* chalcopyrite MgSiP2(110) surface (I-42d), film thickness 12.2 Å: HSE06@PBE calculated band gap 1.90 eV; vs measured: bulk MgSiP2 (chalcopyrite, I-42d): band gap = 2.34 eV (UV-vis-NIR transmittance)
* cubic Ba2TiHfO6 (Fm-3m): r2SCANh calculated band gap 3.75 eV; vs measured: BaHf0.5Ti0.5O3 (alloy, amorphous): optical gap = 4.6 eV (film, direct allowed transition fit, spectroscopic ellipsometry)
* monoclinic HfNbN2(010) surface (C2/m), film thickness 7.7 Å: PW91 calculated band gap 0.00 eV
* CrPAs (C2/m), (100) surface, 10.9 Å film: DFT-PBEsol (remark: doubtful) calculated band gap 0.00 eV
* tetragonal InBi(100) surface (P4/nmm), film thickness 14.9 Å: DFT-PBE calculated band gap 0.00 eV
* KSbO3 (R-3): RPBE calculated band gap 2.58 eV
* monoclinic Mo2CoPtSi8 (P2/m): WC calculated band gap 0.00 eV
* tetragonal SrCuNiAs2(100) surface (I-4m2), film thickness 8.3 Å: DFT-PBE calculated band gap 0.00 eV
* orthorhombic BaCa2As2(100) surface (Cmc21), film thickness 6.9 Å: HSE06@PBE calculated band gap 0.92 eV
* SnO, freestanding sheet: hybrid DFT (HSE06) calculated band gap 3.94 eV
* ferroelectric LiNbO3 (R3c): GW (G₀W₀@PBE) calculated band gap 5.10 eV; vs measured: optical gap = 3.78 eV (single crystal, indirect, non-reduced crystal, optical absorption)
* hexagonal Na3Sb (P63/mmc), (10-10) surface, 13.9 Å film: DFT (r2SCAN) calculated band gap 0.00 eV; vs measured: bulk Na3Sb (α, P63/mmc): band gap = 1.1 eV
* hexagonal ordered Si0.5Ge0.5(10-10) surface (P63mc), film thickness: 13.6 Å, termination: H: HSE06@PBE calculated band gap 1.24 eV; vs measured: Si0.5Ge0.5 (alloy, amorphous): optical gap = 1.45 eV (film, hydrogenated a-Si,Ge:H, about 50 at.% Ge, glow discharge, Tauc plot)
* trigonal CdMgSSe(11-20) surface (P3m1), film thickness 6.3 Å: HSE06@PBE calculated band gap 3.35 eV
* Li (Cmcm): WC calculated band gap 0.00 eV; vs measured: Li (bcc, Im-3m): band gap = 0 eV (a metal, no gap)
* SrF2, (111) surface slab, about 10 Å thick, with hydrogen in place of the outermost fluorine: revPBE+D3(BJ) (remark: doubtful) calculated band gap 5.22 eV
* LiAg, (110) surface slab, about 11 Å thick, with gadolinium in place of the outermost lithium: DFT (r2SCAN) calculated band gap 0.00 eV
* Mg2Ti3O8 (C2/m): DFT-PBE calculated band gap 2.52 eV
* rhombohedral NiAu(10-10) surface (R-3m), film thickness 6.5 Å: DFT-PBEsol calculated band gap 0.00 eV
* monoclinic Bi2In2As3Br3 (Cm), freestanding sheet, 3-layer-thick film: PBE+D3(BJ) calculated band gap 0.00 eV
* orthorhombic MgYRu(010) surface (Cmcm), film thickness 13.6 Å: DFT-PBEsol calculated band gap 0.00 eV
* PtAu (P-6m2), (11-20) surface, 6.9 Å film: DFT (LDA) calculated band gap 0.00 eV; vs measured: bulk Au0.5Pt0.5 (alloy): band gap = 0 eV (metallic, no gap)
* 9R-ZnS(11-20) surface, film thickness 5.8 Å: RPBE+U calculated band gap 3.05 eV; vs measured: bulk ZnS (zinc blende, F-43m): band gap = 3.7 eV
* NiAs-type CrTe(10-10) surface (P63/mmc), film thickness 10.5 Å: DFT-PBE calculated band gap 0.00 eV; vs measured: bulk CrTe (B8_1 (NiAs type), P63/mmc): band gap = 0 eV (metallic, no gap)